{"formula": "magnesium ditelluride", "sg": "R3̄m, no. 166", "xc": "DFT (r2SCAN)", "volume [Å³ per atom]": 32.9, "lab value": "MgTe2 (Pa-3): volume = 28.89 Å³/atom (diffraction)"}
{"formula": "Hf4NbS8Te2", "sg": "P3m1", "xc": "rVV10", "lowest optical phonon at the zone centre (negative if imaginary) [cm⁻¹]": 13.00}